DFT results

| formula | space group | functional | result | expt. |
|---|---|---|---|---|
| ZrNSe | #164 | HSE06 | computed VBM–CBM gap 0.00 eV | - |
| Sr2Cu2Ga | R-3m | PBEsol with the coupling to phonons | linear specific heat coefficient 9.29 mJ/(mol K²) | - |
| CaGa2Se2Br2 | P3m1 | r2SCAN | ion-clamped dielectric constant (r²SCAN) 5.10 | - |
| Ti₃N₂H | #160 | r2SCAN | E_f -1.52 eV atom⁻¹ | - |
| LiBeCl3 | C2/m | time-dependent LDA | main EELS peak energy (TDDFT) 21.0 eV | - |
| ordered Cs₀.₅Li₀.₅H | #123 | r2SCAN | average volume per atom 20.3 A^3/atom | - |
| Li₈BaZn | #166 | r2SCAN | density ρ 1.76 g/cc; E_coh 1.60 eV atom⁻¹; DOS at E_F 0.575 per eV per atom | - |
| Tl2BaS2 | R-3m | r2SCAN+rVV10 | density ρ 6.56 g/cc; energy relative to competing phases 4 meV/atom; E_coh 3.84 eV atom⁻¹ | - |
| calcium titanate | #62 | LDA | computed VBM–CBM gap 2.43 eV | band gap = 3.5 eV (perovskite, approximate) |
| La₄O₅Te | #119 | HSE06 | E_f -3.29 eV atom⁻¹ | - |
| CsKHfCl₆ | #11 | HSE06 | computed smallest valence-to-conduction band separation at the same k-point 5.48 eV | - |
| Sr7Tl6Br2 | Fm-3m | r2SCAN+rVV10 | net magnetic moment μ 0.24 Bohr magnetons per atom | - |
| Ca2As | I4/mmm | r2SCAN+rVV10 | −ε_1/ε_2 at 633 nm 0.00; spectral reflectance at 633 nm 28 %; daylight transmittance at a film thickness of 10 nm 62 %; polarization contrast in reflectance at 633 nm 7 points | - |
| Sr₂ZnTeO₆ | #12 | HSE06 | net magnetic moment μ 0.00 Bohr magnetons per atom | - |
| YbAuSb | P63mc | r2SCAN+rVV10 | average volume per atom 23.6 A^3/atom | volume = 22.87 Å³/atom (diffraction) |
| dicalcium silicate | #33 | a learned potential, harmonic, on a structure that the potential relaxed and DFT didn't | wavenumber of the lowest-lying q = 0 optical phonon computed with an ML potential (negative for an unstable mode) 84 cm^-1; ω_max(Γ) (MLIP, no LO-TO splitting) 987 cm^-1; MLIP-predicted frequency of the softest cell-doubling mode (negative for an unstable mode) 55 cm^-1; wavenumber of the largest imaginary mode from a machine-learned force field (written as negative, 0 if absent) 0 cm^-1; MLIP maximum phonon frequency 1037 cm^-1; average phonon frequency from a machine-learning interatomic potential 416 cm^-1 | - |